Computed values

crystal	symmetry	system	functional	remark	result	measured
Li2 Pd1 S2	#36	-	r2SCAN	-	ΔHf -1.01 eV atom⁻¹	-
ThSeS	Pnma	-	DD-r²SCANH with spin-orbit coupling	-	offset of the lowest direct gap above the band gap computed with DD-r²SCANH 0.00 eV	-
B3 H3 Ti2 V1	#164	-	PBE	-	net magnetization 0.00 μB/atom	-
(C12H8Cl)Cl	#2	-	HSE06+D3	-	ΔHf 0.05 eV atom⁻¹	-
barium magnesium orthosilicate (BaMgSiO4)	#173	-	r2SCAN	-	theoretical density 4.00 g/cm^3; formation energy ΔEcp relative to the most competing phases 22 meV per atom; cohesive energy Ec 5.99 eV atom⁻¹	-
Cr2 F6 Rb1	#19	-	r²SCAN+U	-	highest magnetic moment on any atom 3.10 Bohr magnetons; saturation magnetic polarisation Js 0.00 T; ferromagnetic stabilization energy relative to the lowest competing magnetic order -5 meV per magnetic atom	-
Rb2TcBr6	Fm-3m	-	r²SCAN+rVV10	-	incompressibility 18 GPa	-
Co1 Fe3 Hf1 Ta1	#160	-	r2SCAN	-	volume per atom 13.8 Å3/atom	-
Ag1 Ba1 Er1 Se3	#63	-	r2SCAN	4f levels left out	calculated E_gap 1.66 eV	-
WNi2Ir	I4/mmm	-	r2SCAN	-	modulus of rigidity 118 GPa; Young modulus 313 GPa	-
I1 S4 Sb3	#11	-	r²SCAN+rVV10	-	theoretical density 4.72 g/cm^3; formation energy ΔEcp relative to the most competing phases 17 meV per atom; cohesive energy Ec 3.09 eV atom⁻¹	-
V2F9	R-3	-	r²SCAN+U	the magnetic order is undecided	net magnetization 0.09 μB/atom	-
rubidium metavanadate (RbVO3)	#57	-	r²SCAN+rVV10	-	net magnetization 0.00 μB/atom	-
C1 Li3 N5	#8	-	r2SCAN	-	theoretical density 1.62 g/cm^3; formation energy ΔEcp relative to the most competing phases 57 meV per atom; cohesive energy Ec 4.49 eV atom⁻¹	-
B-type scandium oxide	-	-	r2SCAN	-	net magnetization 0.00 μB/atom	-
Sc3Ni4B4C3	I4/mmm	no spin	r²SCAN+rVV10	-	volume per atom 10.3 Å3/atom	-
lithium ruthenate (Li2RuO3)	#12	-	PBEsol+DMFT at 600 K, paramagnetic	-	DMFT mass enhancement 1.9; coefficient of the T-linear electronic heat capacity per formula unit in DMFT 36.3 mJ/(mol K²); largest DMFT instantaneous local moment m_inst along the spin quantisation axis 1.62 Bohr magnetons; largest long-lived local moment along one axis in paramagnetic DMFT 0.7 Bohr magnetons; DMFT bandgap Eg in the PM phase 0.0 eV	Li2RuO3 (monoclinic dimerized honeycomb (valence bond crystal), P21/m): band gap = 0.11 eV (single crystal, 300 K, infrared reflectance with Tauc-Lorentz fit)
Ca1 O5 V2	#15	-	r2SCAN	-	theoretical density 3.78 g/cm^3; formation energy ΔEcp relative to the most competing phases 13 meV per atom; cohesive energy Ec 6.11 eV atom⁻¹; DOS at the Fermi level 0.26 per eV per atom	-
Ag2 Cu1 Mn1 O4	#12	-	PBE	-	volume per atom 12.5 Å3/atom	-
Cr1 Ru3	#194	-	r2SCAN	-	ΔHf 0.04 eV atom⁻¹	-
Hg1 In1 Pd2	#47	-	the learned potential PET-MAD, at its own relaxed structure and not DFT's	-	MLIP-relaxed volume 17.55 Å3/atom; energy of formation ΔEf from a machine-learned interatomic potential -0.411 eV atom⁻¹; energy relative to competing phases (MLIP) 31 meV per atom	-
Mo1 O6 Sr2 Ti1	#87	-	r²SCAN+U	-	theoretical density 5.55 g/cm^3; formation energy ΔEcp relative to the most competing phases 7 meV per atom	-
LiCoSe2	I-42d	-	r²SCAN+rVV10	-	ΔHf -0.56 eV atom⁻¹	-
Cs3NiO2(O2)2	C2/c	-	r²SCAN+U	-	highest magnetic moment on any atom 0.81 Bohr magnetons; saturation magnetic polarisation Js 0.00 T; ferromagnetic stabilization energy relative to the lowest competing magnetic order -3 meV per magnetic atom	-
Hg3 Te4 Tl2	#15	-	r2SCAN	-	ΔHf -0.25 eV atom⁻¹	-
B2 Ca1 Ga2 O7	#155	-	r2SCAN	-	net magnetization 0.00 μB/atom	-
Nb1 O5 V1	#2	-	HSE06	-	calculated minimum direct energy gap 3.22 eV	-
Cd1 F7 Rb1 Zr1	#63	-	r2SCAN	-	volume per atom 16.1 Å3/atom	-
Cl1 Li3 S1	#166	-	r2SCAN	-	theoretical density 1.68 g/cm^3; formation energy ΔEcp relative to the most competing phases 22 meV per atom; cohesive energy Ec 3.51 eV atom⁻¹	-
C2 W1 Y1	#194	-	PBE	-	net magnetization 0.00 μB/atom	-
MnFeAlB2	Cmcm	element: Fe	r2SCAN	-	Vzz(Fe) 0.55 10²¹ V/m²; EFG asymmetry parameter η at Fe 0.63	-
Ba2 O9 Sr1 Zr3	#176	-	r2SCAN	-	theoretical density 5.70 g/cm^3; formation energy ΔEcp relative to the most competing phases 79 meV per atom; cohesive energy Ec 6.75 eV atom⁻¹	-